Computed values

[GW (G0W0@PBE)] hexagonal GaN, +1% biaxial strain parallel to (0001): calculated band-gap energy = 2.97 eV; vs observed: unstrained GaN (2H, P63mc): band gap 3.4 eV
[HSE06@PBE] SnSiO4 in R-3m: calculated band-gap energy = 3.51 eV
[HSE03] rhombohedral InGaZnO4 in R3m, -1.5% biaxial strain parallel to (0001): calculated band-gap energy = 2.57 eV; vs observed: unstrained InGaZnO4 (R-3m): band gap 3.5 eV (single crystal)
[DFT-PBEsol] SC16 GaAs in Pa-3, -3% biaxial strain parallel to (111): calculated band-gap energy = 0.00 eV; vs observed: unstrained GaAs (cubic (Td)): band gap 1.5 eV (single crystal, direct)
[r2SCAN+rVV10] InCr2FeO4Cl4, sheet (remark: not the ground state): calculated band-gap energy = 0.71 eV
[DFT-PBE] monoclinic TaNbN2 in C2/m, ε_[100] = -0.8%, uniaxial: calculated band-gap energy = 0.00 eV
[GW (G0W0@PBE)] PbTiO3 in R3m: calculated band-gap energy = 4.09 eV
[DFT-HSE06] monoclinic MgTiO3 in C2/m: calculated band-gap energy = 5.20 eV; vs observed: MgTiO3 (geikielite, R-3): band gap 3.7 eV
[DFT-HSE06] AsNbSe4, sheet, with the lattice vectors of AsNbS4: calculated band-gap energy = 0.00 eV
[SCAN] monoclinic Hf2TiC3 in P2/m, -3.6% biaxial strain parallel to (001): calculated band-gap energy = 0.00 eV
[DFT-PBE] InGaAl2P4 in Pm: calculated band-gap energy = 1.32 eV
[HSE06@PBE] rhombohedral Ba4PdO6 in R-3c, +1.6% biaxial strain parallel to (10-10): calculated band-gap energy = 2.88 eV
[LDA (VWN)] ScGaO3 in P63/mmc: calculated band-gap energy = 2.79 eV
[DFT-PBE] rhombohedral Li16Ta2N8O in R-3, +1.5% biaxial strain parallel to (0001): calculated band-gap energy = 3.36 eV
[DFT-PBEsol] orthorhombic SnSi11 in C222, -1.5% biaxial strain parallel to (001): calculated band-gap energy = 0.00 eV
[GW (G0W0@PBE)] cubic Mg3ZnO4 in Pm-3m: calculated band-gap energy = 4.46 eV
[PBEsol+U] tetragonal TiO2 in P42/nmc: calculated band-gap energy = 2.56 eV; vs observed: TiO2 (anatase, I41/amd): band gap 3.2 eV
[B3LYP] orthorhombic PbSi3Ge4 in Amm2, strained +6.75% in shear between [001] and [010] (remark: doubtful: the step to a band edge, which was taken from another method's bands, may not hold here): calculated band-gap energy = 0.00 eV
[DFT-HSE06] Pb3CdSSe3 in R3m, +2% biaxial strain in the (0001) plane: calculated band-gap energy = 0.87 eV
[HSE06@PBE] rhombohedral CaPbPt3O8 in R3m: calculated band-gap energy = 1.72 eV
[DFT-HSE06] trigonal InAlSb2 in P3m1, ε_[11-20] = -1%, uniaxial: calculated band-gap energy = 0.90 eV
[DFT-PBE] rhombohedral GaIn3O6 in R3: calculated band-gap energy = 1.62 eV
[HSE06@PBE] hexagonal BN in P-6m2: calculated band-gap energy = 5.63 eV; vs observed: optical gap 6.04 eV (deep-UV cryogenic micro-photoluminescence of the exciton)
[PBE0] monoclinic Sn5O6 in P21/c: calculated band-gap energy = 3.15 eV